DFT results

BeAu4O6 in #166 / DFT-PBE (remark: doubtful) / lattice constant c: 12.47 Å
SiC in #194, at 8 GPa / DFT (LDA) / volume: 12 Å³/atom; vs measured: SiC (24-layer polytype, R3m) at ambient pressure: volume 10.37 Å³/atom (diffraction)
alpha′-NaV2O5, geometry optimized from Pmmn / DFT-PBEsol / largest spin moment on one atom: 0.534 μB / energy relative to the Cmcm structure: -31.43 meV/atom
Si2GeO6 in C2, +0.75% uniaxial strain along [100] / GLLB-SC (remark: doubtful) / hole mass (harmonic mean over directions): 4.098 m_e